First-principles data

Heusler Co2MnGa (Fm-3m) (+1% biaxial strain in the (111) plane) was studied in DFT-HSE06 (remark: doubtful), where its volume equals 13.8 Å³ per atom.
monoclinic Sc3BiSeTe5 (#8) (-1% biaxial strain in the (100) plane) was studied in vdW-DF2, where its volume equals 33.6 Å³ per atom.
Within DFT (LDA), orthorhombic CuScSe2 (#25) (at 0.5 GPa) is found to have a volume of 21.8 Å³ per atom.
2H-NbS2 (-1.2% biaxial strain in the (0001) plane) was studied in r2SCAN+D3(BJ), where its volume equals 18.8 Å³ per atom.
Within rVV10, Hf2SSe3 (Pm) is found to have a volume of 25.1 Å³ per atom.
Within SevenNet-l3i5 (machine-learned potential), orthorhombic CaO3 (#41) (remark: doubtful: it relaxed to a cell whose proportions differ from the given one's by over 8%) is found to have a volume of 13.0 Å³ per atom.
Within PET-MAD-S 1.6 (machine-learned potential), monoclinic SrMgAg2Al2 (#12) is found to have a volume of 22.4 Å³ per atom.
Within PET-OMat-S (machine-learned potential), tetragonal TaPd2Ni (#123) is found to have a volume of 14.6 Å³ per atom.
trigonal SrCoO6Br (#149) (+1% uniaxial strain along [0001]) was studied in PET-MAD-S 1.6+D3(BJ) (machine-learned potential), where its volume equals 12.4 Å³ per atom.
rhombohedral HgGa4P4Se (#160) was studied in DFT-PBEsol, where its volume equals 21.5 Å³ per atom.
Zn2Cd3SSe4 (Imm2) (+0.75% biaxial strain in the (001) plane) was studied in DFT-r2SCAN, where its volume equals 25.7 Å³ per atom.
Within DFT-r2SCAN, MgCdGe2P3As (P1) (+4.5% uniaxial strain along [010]) is found to have a volume of 23.2 Å³ per atom.
Within BLYP, rhombohedral Zr2AlN (#166) is found to have a volume of 17.1 Å³ per atom.
tetragonal Ag2CdI4 (#121) (-1.2% biaxial strain in the (100) plane) was studied in DFT-PBEsol, where its volume equals 35.8 Å³ per atom.
Within PBEsol+D3(BJ)-ATM, MgTe (F-43m) (-1% uniaxial strain along [001]) is found to have a volume of 32.2 Å³ per atom. When unstrained MgTe (P63mc) is measured, the volume is 33.00 Å³/atom (diffraction).
hexagonal Na2Be2SbAs (#187) (1 + 1 superlattice) was studied in r2SCAN+D3(BJ), where its volume equals 20.3 Å³ per atom.